Computed values

TaVC$_{2}$ in R$\bar{3}$m, using the HfTaC$_{2}$ cell parameters
functional: DFT-PBEsol
computed band gap: 0.0 eV

B$_{2}$GaAl$_{2}$N$_{5}$ in I$\bar{4}$m2
functional: DFT-r2SCAN
remark: doubtful
hole mass (harmonic mean over directions): 0.722 m_e

Zn$_{2}$Cd$_{3}$Se$_{3}$STe in Cm
functional: Stillinger-Weber (force field)
remark: without LO-TO splitting
top optical phonon: 404 cm⁻¹

BiSbAs$_{2}$ in R3m, +0.5% strain applied along the [1$\bar{1}$00] axis
functional: DFT (LDA)
volume: 27 Å³ per atom

In4Al3Sb6As in R3m
functional: HSE12
computed smallest direct gap: 0.397 eV
hole mass (harmonic mean over directions): 0.154 m_e

AlCuMg$_{2}$ in Amm2
functional: DFT-PBEsol
bulk modulus: 62 GPa

4H-zinc sulfide in P6$_{3}$mc, +1% strain applied along the [0001] axis
functional: DFT (LDA)
computed band gap: 2.1 eV
experimental value: unstrained ZnS (4H, P63mc): band gap 3.85 eV

ZnLa$_{2}$Ca in P4/mmm
functional: DFT-HSE06
remark: doubtful
mean Fermi velocity: 3.318 10⁵ m/s

GaInN$_{2}$ in R3m
functional: SCAN
computed smallest direct gap: 0.360 eV
experimental value: In0.5Ga0.5N (alloy, wurtzite, P63mc): band gap 1.75 eV (film, 295 K, optical absorption)

MgPd2Ag3 in P6/mmm
functional: DFT-PBEsol
bulk modulus: 111 GPa

niobium diarsenide (NbAs$_{2}$) in C2/m, biaxial ε$_{∥}$ = +1.5%, (001) plane
functional: DFT-r2SCAN
remark: without LO-TO splitting
top optical phonon: 280 cm⁻¹
experimental value: unstrained NbAs2 (monoclinic, C2/m): highest zone-centre phonon 300 cm⁻¹ (single crystal, 10 K, polarized Raman scattering)

Fe$_{2}$WZr in P4/mmm
functional: EAM (force field)
lowest optical phonon at the zone centre (negative if imaginary): 128.9 cm⁻¹